Zn₂PN₃ (space group Cmce) by HSE06 => theoretical bandgap energy 2.95 eV [experiment: Zn2PN3 (Cmc21): band gap = 3.8 eV (powder, 295 K, diffuse reflectance)]
MnCu2Zn (space group P4/mmm) by r2SCAN (remark: doubtful: it includes the strain energy of another functional's geometry) => formation energy -0.04 eV per atom
C₇H₅FO₂ (space group P2₁) by r2SCAN+D3(BJ) (remark: doubtful) => orientationally averaged effective hole mass (harmonic average) 3.505 m_0
LiYBr4 (space group P2/m), +1% uniaxial strain along [010] by HSEsol => theoretical lowest direct bandgap 4.257 eV
Mg₃Sn₄GeO₈ (space group Pm) by rev-vdW-DF2 => min. Mg–1NN distance 1.935 Å, longest center-to-vertex distance in the Mg coordination polyhedron 2.286 Å
SnCu3O4 (space group Amm2) by MACE-MPA-0 (machine-learned potential) => volume per atom 13.1 Å³/atom
D0a MoNi₃ by PBEsol => bulk elastic modulus 260 GPa
C₇Br₅N (space group Pc) by HSE06+D3 (remark: doubtful) => orientationally averaged effective hole mass (harmonic average) 2.345 m_0
α-Zn3P2 (space group P42/nmc), -3% biaxial strain in the (001) plane by revPBE0 => theoretical lowest direct bandgap 1.692 eV [experiment: unstrained Zn3P2 (P42/nmc): band gap = 1.5 eV (300 K, direct)]
PdAuSb₄ (space group P4/mmm) by r2SCAN => lowest optical phonon frequency at Γ (imaginary shown as negative) 61.65 cm^-1
ZnSnSb2 (space group I-42d), -3% biaxial strain in the (110) plane by HSE06 => theoretical bandgap energy 0.46 eV [experiment: unstrained ZnSnSb2 (chalcopyrite, I-42d): band gap = 0.4 eV (298 K)]
Sc2Sb2Se3Te3 (space group Pm) by r2SCAN (remark: doubtful: the cells may differ in a second way, such as a distortion that only some of them made, so their differences needn't come from the stated change) => mass per unit volume 5.339 g cm⁻³, average distance from each atom to its closest neighbor 2.750 Å, a-axis lattice constant 7.048 Å, b lattice parameter 4.087 Å, lattice constant c 10.60 Å, conventional unit-cell parameter β 103.9 degrees
VPd3 (space group P63/mmc), +1.5% biaxial strain in the (0001) plane, other dimensions held by PBEsol => average distance from each atom to its closest neighbor 2.704 Å, min. Pd–1NN distance 2.704 Å, longest center-to-vertex distance in the Pd coordination polyhedron 2.801 Å
HfAlGe (space group Cmcm) by PET-OMat-S (machine-learned potential) (remark: without LO-TO splitting) => ω_max(Γ) 325 cm^-1
AuGe₄BiSb₄ (space group P2), pressurized to 3 GPa by optPBE-vdW => theoretical bandgap energy 0.00 eV
Cs₂NaTa₃O₉ (space group P3̄m1) by PBEsol => lowest optical phonon frequency at Γ (imaginary shown as negative) -143.8 cm^-1, mean electronic dielectric constant ε∞ 6.060, n_avg (long-wavelength limit, mean over directions) 2.462
TaVSi3C5 (space group Cm) by EV93 => near-Fermi-level density of states (DOS, window half-width ≈ 0.2 eV) 0.290 states/eV per atom, spin polarisation near the Fermi level 52.49 %, max. atomic spin moment ms 0.531 μ_B
C₆H₉FO₄ (space group P2₁2₁2₁), pressurized to 6 GPa by r2SCAN+D3(BJ) => longest center-to-vertex distance in the H coordination polyhedron 1.092 Å, relative volume variation -18.80 %
Mn2FePd9 (space group P-3m1) by rVV10 => magnetic moment 1.14 μB per atom
RbCuSi₂ (space group P4₂/mmc) by AM05 => theoretical bandgap energy 0.58 eV
Li₂TeS₄ (space group I4̄2m) by DD-RSH-CAM => theoretical bandgap energy 3.41 eV
KMnBiCl₆ (space group P312), magnetic ordering: ferromagnetic by WC => max. atomic spin moment ms 4.328 μ_B
Ga4Se3S (space group Cm) by r2SCAN+D3(BJ) => theoretical lowest direct bandgap 1.590 eV
MgCdPb₂O₄ (space group Pmm2), same cell size and shape as MgCdSn₂O₄ by r2SCAN+D3(BJ) => average distance from each atom to its closest neighbor 2.063 Å, average of the 4 shortest interatomic distances from the Pb site 2.272 Å
ZrSnPtS₆ (space group P3m1) by MS0 (remark: doubtful: it includes the strain energy of another functional's geometry) => formation energy -0.82 eV per atom
BiRuO₃ (space group Pm3̄m) by BEEF-vdW => magnetic moment 0.22 μB per atom
A15 Mo₃Al, (111) plane strained biaxially by +2.25% by PBEsol => energy relative to the unstrained structure 17.90 meV atom⁻¹, average in-plane stress (σxx + σyy)/2 (tensile > 0) 8.451 GPa
Mo₃RuIrPt (space group Amm2), -2.4% axial strain in the [001] direction by LDA => near-Fermi-level density of states (DOS, window half-width ≈ 0.4 eV) 0.802 states/eV per atom
Ti3S2Te4 (space group P3m1) by HSE06+D3(BJ) => near-Fermi-level density of states (DOS, window half-width ≈ 0.2 eV) 0.206 states/eV per atom
Ni₄Sn₃Bi (space group Cm) by SevenNet-0 (machine-learned potential) (remark: without LO-TO splitting) => ω_max(Γ) 196 cm^-1
TiMo₂S₂Se₄ (space group P3m1) by rMS-RPBEl => reflectance at 589 nm 39.40 %, optical constant n at 589 nm 4.210, extinction coefficient k at 589 nm 0.803, optical constant n at 193 nm 1.304, extinction coefficient k at 193 nm 2.095
C₁₀H₂₄N₂NiO₆ (space group C2), pressurized to 3 GPa by r2SCAN+rVV10 (remark: without LO-TO splitting) => ω_max(Γ) 3605 cm^-1